Simulation summary

r²SCAN+rVV10 predicts that monoclinic Ag2HgSnTe2Se2 (space group C2) has a volume of 30.2 Å³/atom.
r²SCAN+rVV10 predicts that monoclinic GdInBr6 (space group C2) has a volume of 32.9 Å³/atom.
r²SCAN+rVV10 predicts that tetragonal KGa2AsS2 (space group P-4m2) has a volume of 22.9 Å³/atom.
r²SCAN gives YSc2Rh (space group Pnma) a volume of 23.3 Å³/atom.
r²SCAN predicts that trigonal Zr3Ta8C7 (space group P-3m1) has a volume of 13.6 Å³/atom.
r²SCAN predicts that CrSe2 (space group P-3m1) has a volume of 20.9 Å³/atom.
As measured, Ti8O15 (P-1) has a volume of 10.52 Å³/atom (diffraction). r²SCAN predicts that monoclinic Ti8O15 (space group C2/m) has a volume of 12.2 Å³/atom.
Measurements on SrIn2O4 (Pnma) find a volume of 13.10 Å³/atom (diffraction). HSE06 gives calcium ferrite-type strontium indate a volume of 13.2 Å³/atom.
r²SCAN+U gives orthorhombic Y3MnAl4O12 (space group Ibca) a volume of 11.1 Å³/atom.
r²SCAN+rVV10 predicts that MoHg8P15 (space group Cm) has a volume of 21.4 Å³/atom.
r²SCAN gives GdTiTaO6 (space group P21/c) a volume of 12.0 Å³/atom.
HSE06 gives monoclinic Ga2SeS (space group C2/c) a volume of 26.0 Å³/atom.